InGaB2As4 in P1 by r2SCAN50 → calculated E_gap 2.98 eV
HfBa2STe2Se in Immm by HSE06 hybrid DFT → calculated E_gap 0.84 eV
diplatinum silicide in P-62m, under +1.5% shear between [1-100] and [11-20] by r2SCAN meta-GGA → calculated E_gap 0.00 eV
Mg2Zn2S3Te in R3m by revM11 → calculated E_gap 6.54 eV
C6H18Si2S in C2/c by SG4 → calculated E_gap 4.79 eV
ordered Sn0.125Ge0.875 in P-4m2 by HSEsol → calculated E_gap 0.22 eV [observed: Sn0.125Ge0.875 (alloy, Fd-3m): band gap = 0.44 eV (film, 295 K, micro-photoluminescence peak of the direct band-edge emission)]
Pt2SbN3 in P21 by HSE06 hybrid DFT (remark: doubtful) → calculated E_gap 0.32 eV
copper germanium telluride in Cc by HSE06 hybrid DFT (remark: doubtful) → calculated E_gap 0.31 eV
silver metasilicate in P212121, +1.5% (001) biaxial strain by B3LYP → calculated E_gap 2.46 eV
Zr3S3Se2Te in P3m1, +1.6% (0001) biaxial strain by HSE06+D3(BJ) → calculated E_gap 0.00 eV
TiIn2Se3 in P21/m, at the lattice parameters of In2ZrSe3 by rev-vdW-DF2 → calculated E_gap 0.00 eV
BeMgSe2 in I-42d by DFT-LDA → calculated E_gap 2.65 eV
elemental nitrogen in P-1, uniaxially strained by +1.5% along [010], zero transverse strain by HSE06+D3(BJ) → calculated E_gap 8.94 eV [observed: N2 (Pa-3): optical gap = 8.5 eV (film, 6 K, VUV absorption)]
Cu2CdTiSe4 in Pmm2 by HSE06 hybrid DFT → calculated E_gap 1.09 eV
CdGeP2 in Amm2 by r2SCAN-L → calculated E_gap 0.00 eV [observed: CdGeP2 (chalcopyrite, I-42d): band gap = 1.8 eV (298 K)]
Zn2Sr2As3 in C2/m, -3.6% (001) biaxial strain by N12 → calculated E_gap 0.00 eV